Compound & Space group & Method & Calculated VBM–CBM gap [eV] & measured \\
\hline
alpha-AlF$_3$ & R-3c & r2SCAN & 9.08 & band gap = 11.0 eV (approximate value) \\
cubic Sc$_4$RuIr$_3$ & Im-3m & r2SCAN & 0.00 & - \\
orthorhombic LaInSe$_2$ & Amm2 & HSE06 & 0.32 & - \\
Sr3PbTe4 & Pm-3m & HSE06 & 1.83 & - \\
monoclinic Cs$_5$SiBiAs$_2$ & P2$_1$/m & r2SCAN & 0.58 & - \\
tetragonal ordered Ge$_{0.25}$Si$_{0.75}$C & P-4m2 & HSE06 & 2.24 & - \\
trigonal CaZn$_2$Si$_4$As$_6$ & P312 & PBEsol & 0.11 & - \\
CsZnInTe3 & C2/c & r2SCAN & 1.81 & - \\
rhombohedral Li$_3$Sr$_2$InO$_4$ & R3m & r2SCAN & 1.44 & - \\
triclinic Ag$_2$Mg$_5$Cd$_3$I$_{18}$ & P1 & HSE06 & 3.22 & - \\
tetragonal CuGaAl$_4$Se$_8$ & P-42m & TASK & 1.67 & - \\
monoclinic Eu$_2$SiO$_4$ & - & HSE06 & 2.47 & band gap = 2.5 eV (295 K, optical absorption edge) \\
trigonal SrMgIr$_2$O$_6$ & P-31m & HSE06 & 1.10 & - \\
rhombohedral Li$_2$TaNbO$_6$ & R3 & G0W0 with spin-orbit coupling & 5.50 & - \\
monoclinic NaW$_3$Te$_3$ & C2/m & r2SCAN+rVV10 & 0.00 & - \\
orthorhombic Pb$_2$YAgTe$_4$ & Cmmm & HSE06 & 1.36 & - \\
monoclinic CaCo$_3$O(PO$_4$)$_3$ & P2$_1$/m & r2SCAN+U & 1.09 & - \\
orthorhombic BeAl$_3$As$_3$S & Pmn2$_1$ & HSEsol & 2.46 & - \\
orthorhombic Na$_2$S$_7$ & Pbcn & HSE06 & 2.33 & - \\
trigonal LiAl$_3$SiSb$_2$ & P3m1 & DD-RSH-CAM with spin-orbit coupling & 1.02 & - \\
rhombohedral K$_2$Cu$_3$S$_2$Br & R-3m & an optimally tuned hybrid with spin-orbit coupling & 3.15 & - \\
GaGeSiP & R3m & G0W0 with spin-orbit coupling & 1.37 & - \\
triclinic Pb$_2$GeTa$_4$O$_{13}$ & P1 & r2SCAN & 2.83 & - \\
trigonal LaMnAsO$_6$ & P312 & HSE06 & 4.36 & - \\